DFT results

[MACE-MPA-0 (machine-learned potential)] willemite-II Si3N4 [No. 220]: cell volume per atom = 9.8 A^3/atom [expt.: Si3N4 (P63/m): volume = 10.40 Å³/atom (295 K, diffraction)]
[PET-OMat-S (machine-learned potential)] tetragonal ordered PtGe0.5Si0.5 [No. 123], 8 GPa: cell volume per atom = 14.9 A^3/atom
[r2SCAN meta-GGA] hexagonal LaHg2 [No. 191]: cell volume per atom = 26.7 A^3/atom [expt.: volume = 25.83 Å³/atom (diffraction)]
[PW91] AlN [Fm-3m], at 3 GPa: cell volume per atom = 8.3 A^3/atom [expt.: AlN (P63mc) at ambient pressure: volume = 10.43 Å³/atom (diffraction)]